Computed values

AlB2As3 [P-6m2], under 1 GPa; DFT (LDA); density of states N(E) averaged over approximately E_F ± 0.4 eV: 0.262 states/eV per atom
Sb2Se3 [Pnma], +1.5% (100) biaxial strain; PBE+D3(BJ); strain energy per atom: 2.863 meV per atom; average in-plane stress (tensile positive): 1.164 GPa
HGaO2 [P213]; DFT-PBEsol; total-energy difference E − E_Pmn21: 89.45 meV per atom
GaNbO4 [P-4m2]; MACE-MPA-0+D3(BJ) (machine-learned potential); atomic volume: 10.5 Å³ per atom; vs experiment: GaNbO4 (C2): volume = 12.59 Å³/atom (diffraction)
PtHg2 [P4/mmm], -3% uniaxial strain parallel to [110]; PET-MAD-S 1.6 (machine-learned potential); lowest zone-centre optic mode frequency (negative when imaginary): 52.59 1/cm
LiCaMg2 [P4/mmm], +3.6% biaxial strain parallel to (001), zero out-of-plane strain; MACE-MPA-0 (machine-learned potential); strain energy per atom: 9.034 meV per atom; average in-plane stress (tensile positive): 1.444 GPa
CoPd [P-6m2], +1.5% uniaxial strain parallel to [0001]; DFT-r2SCAN; density of states N(E) averaged over approximately E_F ± 0.2 eV: 0.963 states/eV per atom; Fermi velocity averaged over the Fermi surface: 3.618 10⁵ m/s; spin polarization P close to the Fermi level: -73.75 %; max. atomic spin moment m_s: 2.118 Bohr magnetons; strain energy per atom: 2.491 meV per atom; tension-positive uniaxial stress: 3.958 GPa; vs experiment: unstrained CoPd (alloy, Fm-3m): ordered moment = 2 μB (for Co, neutron diffuse scattering)
YInGaP3 [C2/m]; DFT-PBEsol; density of states N(E) averaged over approximately E_F ± 0.4 eV: 0.340 states/eV per atom
ordered Rb0.5Li0.5Te0.25Se0.75 [P3m1], under 0.5 GPa; WC; theoretical band-gap energy: 0.59 eV
PdPtSi2 [P21/m], -1% uniaxial strain along [010]; DFT-PBEsol (remark: doubtful: the k-mesh, or the interpolation on it, may be too coarse); density of states N(E) averaged over approximately E_F ± 0.2 eV: 0.243 states/eV per atom
VNbO4 [Cmmm], -1.2% uniaxial strain along [100]; DFT-PBEsol; density of states N(E) averaged over approximately E_F ± 0.2 eV: 0.609 states/eV per atom; spin polarization P close to the Fermi level: 84.35 %; max. atomic spin moment m_s: 1.503 Bohr magnetons; strain energy per atom: 2.544 meV per atom; tension-positive uniaxial stress: -5.469 GPa
BaTiPCl [R3m]; DFT-PBEsol (remark: doubtful); density of states N(E) averaged over approximately E_F ± 0.2 eV: 0.582 states/eV per atom
TiMo3C4 [C2/m], +1% biaxial strain in the (001) plane; DFT-PBEsol; largest Mo–ligand distance in the first coordination shell: 2.206 Å; strain perpendicular to the (001) plane: -0.558 %
GeSi5N8 [I-4], +2.25% biaxial strain in the (100) plane, other dimensions held; HSE06@PBE; theoretical band-gap energy: 4.61 eV
Rb2Te [P63/mmc], in the K2Te lattice; DFT (LDA); mean nearest-neighbour (NN) spacing: 3.402 Å; average distance from the Rb site to the atoms in its nearest-neighbour shell: 3.678 Å
GeTaCSn [P3m1]; SevenNet-l3i5 (machine-learned potential) (remark: doubtful: it relaxed to a cell whose proportions differ from the given one's by over 8%); atomic volume: 18.9 Å³ per atom
ordered Sn0.5Ge0.5O2 [P2/c], +2% biaxial strain parallel to (001), zero out-of-plane strain; HSE06@PBE; theoretical band-gap energy: 2.40 eV
ordered Hf0.25Zr0.5Ti0.25O2 [P2], under 1.5 GPa; DFT-PBE (remark: doubtful); harmonic mean of the directional hole effective masses: 2.876 m_0
high-temperature hexagonal CsCuCl3, under 1.5 GPa; DFT-PBE; density of states N(E) averaged over approximately E_F ± 0.2 eV: 0.744 states/eV per atom; spin polarization P close to the Fermi level: -95.97 %; max. atomic spin moment m_s: 0.527 Bohr magnetons; vs experiment: CsCuCl3 (hexagonal, P6122) at ambient pressure: ordered moment = 0.58 μB (for Cu, 4.2 K)
AlSb [Pmmn], -0.8% (100) biaxial strain; DFT-r2SCAN; atomic volume: 23.4 Å³ per atom; vs experiment: unstrained AlSb (F-43m): volume = 28.86 Å³/atom (diffraction)
alpha-Ga4GeO8 [C2/m], under 6 GPa; BLYP; conduction-band effective mass: 0.24 m_0
SiGe11 [P3m1]; GFN1-xTB (tight binding); atomic volume: 24.1 Å³ per atom
Nd2PtO4 [Fmmm]; PET-OMat-S (machine-learned potential); atomic volume: 14.9 Å³ per atom
ordered Mg0.6Zn0.4O [C2/m], +1.6% (001) biaxial strain; HSE06@PBE; theoretical direct gap E_g,dir: 4.509 eV